DFT results

According to vdW-DF-C09, CuHg2InS4 in Cm (under biaxial strain of -3.6% in the (100) plane) has a cell volume per atom of 21.7 Å^3/atom.

According to DFT (r2SCAN), PbSi5 in Fmm2 (-1% uniaxial strain along [100]) has a longest Si–X distance (X = first-shell neighbor) of 2.611 Å and a mean lateral strain ε_lat of 0.284 %.

According to hybrid DFT (HSE06), In5GaP4Sb2 in Cm (biaxially strained by +1.6% in the (001) plane, cell otherwise fixed) has a calculated band gap of 0.35 eV.

At the r²SCAN+D3(BJ) level, C16H11ClO in P1 (+2.25% strain applied along the [010] axis) shows a unit cell dimension a of 3.815 Å, a b-axis length of 6.576 Å, a c of 11.99 Å, a density of 1.465 g/cc, an average nearest-neighbor distance ⟨dNN⟩ of 1.168 Å and a minimum first-shell coordination distance d_min of O of 1.226 Å. In experiments on C16H11ClO (P1), a = 3.865, b = 6.523, c = 12.17 Å (single crystal, 100 K, single-crystal X-ray diffraction, on the paper's own axes).

According to MACE-MPA-0+D3(BJ) (machine-learned potential), bromoform (CHBr3) in P63 has a lowest ω_opt(Γ) (< 0 if imaginary) of 15.67 cm-1.

According to DFT-PBEsol, Fe2Pd12ZnHg in I4/mmm (no spin) has a D(E) averaged from about 0.4 eV below to about 0.4 eV above EF of 1.538 states/eV per atom and a ΔE relative to the FM-initialized calculation of 1261 meV per Fe atom.

According to hybrid DFT (HSE06), CuAl8 in I4/mmm (under biaxial strain of +1% in the (001) plane) has a calculated band gap of 0.00 eV.

According to DFT-PBEsol, Cs3RuO4 in I4/mmm has a formation energy of -1.29 eV atom⁻¹.

At the DFT-PBEsol level, BaPtO3 in P6_3/mmc shows a cell volume per atom of 15.0 Å^3/atom.

At the DFT-PBEsol level, CoNi4Ru2Al4 in P3m1 shows a formation energy of -0.29 eV atom⁻¹.

At the DFT-PBEsol level, Cu2CdGeS4 in Aem2 shows a cell volume per atom of 19.4 Å^3/atom. Measurements on Cu2CdGeS4 (Pmn21) find a volume of 19.85 Å³/atom (diffraction).

According to rev-vdW-DF2, Pb2BiTaO6 in C2/m (biaxially strained by -3% in the (100) plane, cell otherwise fixed) has an effective mass of electrons of 0.45 m_e.

According to DFT-PBEsol, Sr3Zn2P4 in C2/m has a formation energy of -0.88 eV atom⁻¹.

According to HSE06+D3, Bi4Te4SeS in P2/m has a calculated band gap of 0.72 eV.

At the DFT (r2SCAN) level, NaAlW2O8 in P-3m1 shows a cell volume per atom of 13.9 Å^3/atom.

At the DFT-PBEsol level, Mn2Rh3Sb in P-3m1 (-3% biaxial strain in the (0001) plane) (remark: doubtful) shows a strain energy per atom of 30.69 meV atom⁻¹.

At the r²SCAN+D3(BJ) level, C3H6N8O in P2_1/c (1 GPa) (remark: without LO-TO splitting) shows a highest Γ-point phonon frequency of 3433 cm-1.

According to mBEEF, NiCoSi in P4/nmm has a net spin moment of 0.25 μ_B/atom.

At the DFT-PBEsol level, Sr2ZrTaO6 in Fm-3m (-1.5% strain applied along the [110] axis) shows a cell volume per atom of 13.5 Å^3/atom.

At the PET-OMat-S (machine-learned potential) level, Y3Pd4As4 in Immm (remark: without LO-TO splitting) shows a highest Γ-point phonon frequency of 274 cm-1.

At the DFT (LDA) level, Na2CdMnCl6 in R3 shows a net spin moment of 0.50 μ_B/atom.

According to TASK, RuAl2 in I4/mmm (+1% strain applied along the [110] axis) has a R(589 nm) of 39.96 %, a n at 589 nm of 4.322, an imaginary refractive index (589 nm) of 0.686, a n at 193 nm of 2.201 and an imaginary refractive index (193 nm) of 2.478.

At the rVV10 level, C14H8S2 in P2_1/c shows a reciprocal of the direction-averaged inverse hole effective mass of 2.479 m_e, a Voigt–Reuss–Hill shear modulus of 5.31 GPa, a modulus of elasticity (Hill average) of 14.13 GPa and a ν_VRH of 0.330.

At the r²SCAN+D3(BJ) level, NbSe2 in P6_3mc shows a cell volume per atom of 21.8 Å^3/atom. Measurements on NbSe2 (P-6m2) find a volume of 21.56 Å³/atom (diffraction).

At the hybrid DFT (HSE06) level, CdTe shows a unit cell dimension a of 6.563 Å, a density of 5.640 g/cc, an average nearest-neighbor distance ⟨dNN⟩ of 2.842 Å, a minimum first-shell coordination distance d_min of Te of 2.842 Å and a longest Te–X distance (X = first-shell neighbor) of 2.842 Å. In the lab, it shows a = 6.481 Å and a density of 5.87 g/cm³ (zincblende).

At the r²SCAN+D3(BJ) level, Ta3TeSe5 in Cm shows a unit cell dimension a of 14.03 Å, a b-axis length of 3.491 Å, a c of 8.962 Å, a density of 8.603 g/cc, an average nearest-neighbor distance ⟨dNN⟩ of 2.566 Å and a cell angle beta (conventional cell) of 110.4 °.

According to DFT-PBEsol, LaPt2Ge2 in I4/mmm (same cell size and shape as UPt2Ge2) has an average nearest-neighbor distance ⟨dNN⟩ of 2.600 Å and a mean distance between the lanthanum site and the 16 closest atoms of 3.239 Å.

According to DFT (r2SCAN), MnPd8 in I4/mmm (biaxially strained by -1.5% in the (110) plane, cell otherwise fixed) has a D(E) averaged from about 0.2 eV below to about 0.2 eV above EF of 0.861 states/eV per atom, a DOS spin polarization near EF of -24.76 %, a maximum spin magnetic moment on a single atom of 4.216 μ_B and a mean in-plane stress σ∥ (positive = tensile) of -6.107 GPa.

According to vdW-DF3-opt1, HfWMn4 in P-3m1 has a D(E) averaged from about 0.4 eV below to about 0.4 eV above EF of 1.348 states/eV per atom.

According to r²SCAN+D3(BJ), C4H2N2O4 in P2_1/c has a unit cell dimension a of 4.999 Å, a b-axis length of 8.576 Å, a c of 6.427 Å, a density of 2.052 g/cc, an average nearest-neighbor distance ⟨dNN⟩ of 1.150 Å and a cell angle beta (conventional cell) of 123.4 °. Measurements on C4H2N2O4 (P21/c) find a = 5.163 Å (single crystal, 293 K, single-crystal X-ray diffraction, on the paper's own axes).

At the PET-OMAD-S (machine-learned potential) level, In2GaAl2Sb5 in I-4m2 shows a lowest ω_opt(Γ) (< 0 if imaginary) of 37.71 cm-1.

According to r²SCAN+D3(BJ), AgAuBr4 in C2/m has a calculated direct band gap of 0.763 eV.